Calculated properties

Measurements on CaAl2S4 (Fddd) find a band gap of 4.63 eV (single crystal, 300 K, optical energy gap). DFT-r2SCAN predicts that CaAl2S4 (calcium aluminum sulfide) (I422) has a calculated band-gap energy of 4.0 eV.
DFT-PBEsol predicts that Mo2IrNi intermetallic (P4/mmm) has a formation energy from the elements of -0.2 eV per atom.